DFT results

AgGaTe$_2$(11-20) surface (R3m), slab thickness = 11.1 Å | HISS+SOC | computed smallest direct gap: 0.998 eV [experiment: bulk AgGaTe2 (chalcopyrite, I-42d): band gap = 1.32 eV (300 K)]
Cs2KI3 (P-3m1), (11-20) surface, 7.9 Å film | DFT-HSE06 | computed smallest direct gap: 4.174 eV
HgZnS$_2$, thin (110)-oriented layer, around 8 Å in thickness, indices relative to the ordered structure's axes, outermost S exchanged for Se | DFT-HSE06 | computed smallest direct gap: 2.376 eV
CdZnSeTe(010) surface (Cc), slab thickness = 17.2 Å | HISS | computed smallest direct gap: 2.440 eV
Tl$_5$Br$_4$I(110) surface (C2/m), slab thickness = 8.9 Å | HSEsol | computed smallest direct gap: 3.439 eV
CsCNSe(010) surface (Pnma), slab thickness = 12.7 Å | DFT-HSE06 | computed smallest direct gap: 4.736 eV
PtSiS(100) surface (Pca2$_1$), slab thickness = 5.8 Å | DFT-HSE06 (remark: doubtful) | computed smallest direct gap: 2.548 eV
Sr$_2$Sb(100) surface (I4/mmm), slab thickness = 4.9 Å | EV93 | computed smallest direct gap: 0.504 eV
Bi$_3$SbS$_6$, thin (110)-oriented layer, approximately 8 Å thick, indexed in the unit cell of the ordered structure | DFT-HSE06 | computed smallest direct gap: 1.290 eV
InTaO$_4$ (C2/m) | vdW-DF-cx | computed smallest direct gap: 4.068 eV
In$_3$GaPAs$_3$(010) surface (Cm), slab thickness = 4.2 Å | HSEsol | computed smallest direct gap: 2.414 eV
1T-SnSSe, free-standing 2D crystal, 2 layers thick | HSE06@PBE | computed smallest direct gap: 1.936 eV
Pb2CdS2Se (P1), (010) surface, 4.2 Å film | optB88-vdW | computed smallest direct gap: 1.648 eV
CsPb$_2$F$_5$ (I4/mmm) | DFT-HSE06 | computed smallest direct gap: 4.922 eV
PbO(001) surface (P2$_1$2$_1$2$_1$), slab thickness = 13.0 Å | DFT-HSE06 | computed smallest direct gap: 2.776 eV [experiment: bulk PbO (P4/nmm): smallest direct gap = 2.84 eV (300 K, optical absorption)]
InAlPAs(100) surface (Pmn2$_1$), slab thickness = 6.1 Å | WC | computed smallest direct gap: 0.725 eV
SnTeS$_4$ (P2/m), free-standing 2D crystal, 1 monolayer | HSE12s | computed smallest direct gap: 1.608 eV
CaInBr$_3$, thin (010)-oriented layer, thickness ~14 Å, Ag replacing the outermost In atoms | DFT-PBEsol | computed smallest direct gap: 2.950 eV
CdInPSe (R3m) | EV93 | computed smallest direct gap: 1.114 eV
SnO(010) surface (P2$_1$2$_1$2$_1$), slab thickness = 10.9 Å | sX-LDA | computed smallest direct gap: 1.631 eV [experiment: bulk SnO (P4/nmm): smallest direct gap = 2.5 eV]
Ca$_3$InN$_3$(001) surface (Cmcm), slab thickness = 10.0 Å | HISS | computed smallest direct gap: 1.536 eV
Sr4BiTe2Br (I4/mmm), (100) surface, 13.2 Å film | HISS+SOC | computed smallest direct gap: 1.485 eV
Ba$_2$GeO$_4$(001) surface (I4/mmm), slab thickness = 6.5 Å | DFT-r2SCAN | computed smallest direct gap: 2.561 eV
BiSO(100) surface (I4/mmm), slab thickness = 7.8 Å | HSEsol+SOC | computed smallest direct gap: 1.450 eV